- InP (indium phosphide): PBEsol a-axis lattice constant 5.879 Å, density 4.765 g cm⁻³, avg. NN distance r_NN 2.546 Å, shortest In–X distance (X any atom) 2.546 Å [lab value: a = 5.86 Å (single crystal, 300 K), density = 4.79 g/cm³ (300 K)]
- B2C2MnRh3 (P-6m2, hexagonal), +1.2% [0001] uniaxial strain: LDA average strain perpendicular to the loading direction -0.506 %
- Fe2PtPd (P4/mmm), -2% biaxial strain in the (100) plane: optB86b-vdW near-Fermi-level density of states (DOS, window half-width ≈ 0.2 eV) 0.648 states/eV per atom, average Fermi velocity 4.066 10⁵ m/s, degree of spin polarisation around E_F -50.85 %, largest atomic spin magnetic moment 2.842 Bohr magnetons, ΔE vs. the undeformed cell 9.942 meV/atom, mean in-plane normal stress in the tension-positive convention -6.090 GPa
- AlN4Sc2Y (Pmmm, orthorhombic): PET-OMat-S (machine-learned potential) mean atomic volume 11.7 A^3/atom
- CSi2 (P3m1): r2SCAN formation energy per atom 0.54 eV/atom
- LaScO3 (lanthanum scandate) (P3m1, trigonal): r2SCAN mean atomic volume 13.9 A^3/atom [lab value: LaScO3 (Pnma): volume = 13.31 Å³/atom (diffraction)]
- NiAs-type CuSn: CHGNet 0.3.0 (machine-learned potential) mean atomic volume 19.4 A^3/atom [lab value: volume = 19.33 Å³/atom (diffraction)]
- Ge3Si (P-6m2, hexagonal), +1% [1-100] uniaxial strain: GFN1-xTB (tight binding) (remark: without LO-TO splitting) maximum zone-center phonon frequency (no LO-TO splitting) 368 cm^-1